vdW-DF-cx run on GaAl2Li3O6 (C2/m) finished: atomic volume = 9 Å³ per atom
DFT (PBE) run on Sc2AsPO8 (I-4m2) finished: E_f = -2.5 eV atom⁻¹
DFT (PBE) run on (11-20) AgCo surface (R-3m), 5.3 Å slab finished: work function = 4.0 eV
DFT (LDA) run on Cd6S5Se (P3m1) finished: theoretical widest gap in the density of states around E_F = 0.584 eV, theoretical energy separation between the highest filled and lowest empty states = 0.584 eV
DFT (PBE) run on Ga3In3P5As (Cm), substitutional Zn on the In site (Zn_{In}) (next to 2 As and 2 P), 16.7% Zn-doped finished: unit-cell parameter a = 13.45 Å, lattice parameter b = 3.993 Å, cell parameter along the c axis = 11.60 Å, ⟨d⟩ from the doped site to its 4 NNs = 2.436 Å, relative change in mean atomic volume = -2.412 %
DFT (PBE) run on BiRuO3 (R3c), neutral Bi-on-Ru antisite, 30-atom cell, from the pure elements (remark: doubtful: it includes the strain energy of another functional's geometry) finished: E_form = 2.0 eV
optB86b-vdW run on NbN (niobium mononitride), (11-20) surface slab, about 7 Å thick, with vanadium in place of the outermost niobium finished: work function = 4.3 eV
DFT (PBE) run on (110) TiHfC2 surface (P4/mmm), 8.9 Å slab (remark: doubtful: it includes the strain energy of another functional's geometry) finished: surface energy = 1.6 J/m²
MACE-MPA-0 (machine-learned potential) run on orthorhombic NaO4Cl (Cmcm) finished: E_f = -0.8 eV atom⁻¹ [experiment: formation enthalpy = -383.3 kJ/mol (298.15 K, evaluated thermochemical table)]
LAK run on A-lanthana, substitutional Ce on the La site (Ce_{La}), site fraction 1/12 finished: theoretical widest gap in the density of states around E_F = 3.490 eV, theoretical energy separation between the highest filled and lowest empty states = 0.792 eV [experiment: undoped La2O3 (P-3m1): band gap = 6.0 eV (approximate)]
rVV10 run on Mn2CdSi (P4/mmm), (110) surface, 7.7 Å film finished: work function = 4.6 eV
DFT (PBEsol) run on Li (lithium metal), (110) surface slab, thickness ≈ 11 Å finished: unit-cell parameter a = 3.066 Å, lattice parameter b = 4.335 Å, mean nearest-neighbor separation = 3.018 Å, out-of-plane distance between the outermost atoms = 9.144 Å
r2SCAN+rVV10 run on GeSe2 (germanium diselenide) (P-3m1), substitutional Cr on the Ge site (Cr_{Ge}), site fraction 1/9 (remark: doubtful) finished: electronic DOS in a window of about ±0.4 eV centered on the Fermi energy = 0.296 states/eV per atom, spin polarization near the Fermi level = 0.93 %
HSE06@PBE run on (100) t-hafnia surface, 8.8 Å slab finished: theoretical lowest direct bandgap = 4.914 eV [experiment: bulk HfO2 (phase not stated): smallest direct gap = 5.9 eV]
PET-OMAD-S (machine-learned potential) run on SiGe (Pmma), (100) surface, 5.9 Å film, hydrogen-capped finished: excess energy per unit surface area vs. the bulk and free H2 molecules = 0.219 J/m²
PBE+D3(BJ) run on Ga8TeSSe6 (Cm) finished: E_f = -0.5 eV atom⁻¹
PBEsol+D3(BJ) run on Bi3SbSe2Te4 (Cm), sheet, 1 layer (remark: doubtful) finished: E_vac − E_VBM = 6.0 eV
DFT (PBE) run on MoTiC (P3m1) finished: minimum optical phonon frequency ω_min at the Γ point (imaginary modes negative) = 171.2 cm-1
DFT (PBE) run on (001) rock salt yttrium bismuthide surface, 12.5 Å slab finished: electronic DOS in a window of about ±0.2 eV centered on the Fermi energy = 0.138 states/eV per atom
DFT (PBEsol) run on spinel zinc orthostannate (Fd-3m) finished: atomic volume = 12 Å³ per atom
HSEsol run on ZnCoMn2F8 (P2/m) finished: theoretical energy gap = 4.0 eV
DFT (PBEsol) run on Pt2NaSe3 (P6_3mc), substitutional As on the Se site (As_{Se}) (site 2 of 2), site fraction 1/12 finished: substitutional energy = 0.9 eV
DFT (PBE) run on Al2SbAs (P-4m2) (remark: doubtful: it includes the strain energy of another functional's geometry) finished: excess enthalpy over a mechanical mixture of F-43m AlAs and F-43m AlSb = 33.88 meV per atom
RPBE run on NiO (nickel(II) oxide) (P4_2/mmc), (101) facet, 12.1 Å slab finished: work function = 4.8 eV [experiment: NiO (Fm-3m): work function = 6.3 eV (photoemission spectroscopy)]